tetragonal AsB2P (P-4m2), (4,4) superlattice; GGA-PBEsol; mean atomic volume: 12.6 Å³ per atom
cubic potassium tantalate (Pm-3m); r²SCAN; mean atomic volume: 12.7 Å³ per atom [experimental value: volume = 12.69 Å³/atom (298 K, diffraction)]
cubic HfHgNi4 (F-43m); r²SCAN; mean atomic volume: 13.2 Å³ per atom
orthorhombic MoPdPt (Cmme), (2,2) superlattice; SG4; mean atomic volume: 14.8 Å³ per atom
TiRhNi4 (F-43m); PET-OMat-S (machine-learned potential); mean atomic volume: 12.1 Å³ per atom
YLuTa2S8 (P2/m), 2 + 2 superlattice; BEEF-vdW; mean atomic volume: 24.7 Å³ per atom
AgPtB (P-6m2), 2 + 2 superlattice; r²SCAN; mean atomic volume: 13.4 Å³ per atom
trigonal PdSeTe (P3m1), (1,1) superlattice; r2SCAN+D3(BJ); mean atomic volume: 21.9 Å³ per atom
orthorhombic LaOS (Cmce); r²SCAN; mean atomic volume: 19.5 Å³ per atom [experimental value: volume = 19.43 Å³/atom (diffraction)]
cubic AlHfNiPd (F-43m); LDA; mean atomic volume: 14.5 Å³ per atom
monoclinic Ba2O6PbZr (C2/m); HSE; mean atomic volume: 15.1 Å³ per atom
orthorhombic CaCo4Ga4Sr (F222), (1,1) superlattice; r2SCAN+rVV10; mean atomic volume: 17.3 Å³ per atom
tetragonal AuCoCuNi2 (P4mm), (1,1) superlattice; GGA-PBEsol; mean atomic volume: 12.0 Å³ per atom
trigonal Na2SSeSr (P3m1), (3,3) superlattice; SOGGA; mean atomic volume: 25.5 Å³ per atom
TaNbIr6 (P-3m1), 2 + 2 superlattice; PET-OMat-S (machine-learned potential); mean atomic volume: 15.1 Å³ per atom
monoclinic AlCuPt2W2 (P2_1/m), (2,2) superlattice; EAM (force field); mean atomic volume: 15.3 Å³ per atom
cubic AlRe4W (F-43m); HISS+SOC; mean atomic volume: 15.6 Å³ per atom
ScHBr2 (P63/mmc); rev-vdW-DF2; mean atomic volume: 19.2 Å³ per atom
Sr2Ni2Cu2SiGe (P3m1), 1 + 1 superlattice; r²SCAN; mean atomic volume: 19.3 Å³ per atom
C15 NbCr2 (Fd-3m); r²SCAN; mean atomic volume: 13.7 Å³ per atom [experimental value: volume = 14.13 Å³/atom (diffraction)]
orthorhombic Ag2Pd3Sb (Cmmm); PET-MAD-S 1.6 (machine-learned potential); mean atomic volume: 16.9 Å³ per atom
triclinic CuLiS3Si (P1), (2,2) superlattice; SevenNet-0 (machine-learned potential); mean atomic volume: 18.6 Å³ per atom
cubic Mo3Rh (Pm-3n); r2SCAN+SOC; mean atomic volume: 15.2 Å³ per atom
monoclinic Co2MoPt4W (C2/m), (2,2) superlattice; GGA-PBEsol; mean atomic volume: 13.8 Å³ per atom